First-principles data

Compound; Space group; Case; experiment; Method; Result
tetragonal GaZnNi₂Pd₂Hf₂; P-4m2, No. 115; 1 + 1 superlattice; -; PBEsol; average DOS within approximately ±0.4 eV of the Fermi level 0.603 states/eV per atom
orthorhombic potassium peroxide (KO); Cmce, No. 64; -; volume = 19.10 Å³/atom (diffraction); mBEEF; cell volume per atom 19.7 Å³/atom
TiVB2; Pmc21; 2 + 2 superlattice; -; PET-MAD-S 1.6 (machine-learned potential); "G_Hill 178.6 GPa; Young's modulus (Voigt–Reuss–Hill average) 410.8 GPa; maximum phonon frequency at Γ (simulation cell) 741.2 1/cm; ν_VRH 0.150; polycrystalline longitudinal sound velocity 9.225 km s⁻¹; shear sound speed (polycrystalline) 5.919 km s⁻¹"
Fe2Co4ZnSi; P4/mmm; 1 + 1 superlattice; -; MACE-MPA-0 (machine-learned potential); "G_Hill 87.60 GPa; Young's modulus (Voigt–Reuss–Hill average) 231.4 GPa; ν_VRH 0.321; polycrystalline longitudinal sound velocity 6.431 km s⁻¹; shear sound speed (polycrystalline) 3.305 km s⁻¹; Debye temperature derived from elastic moduli 489.5 K"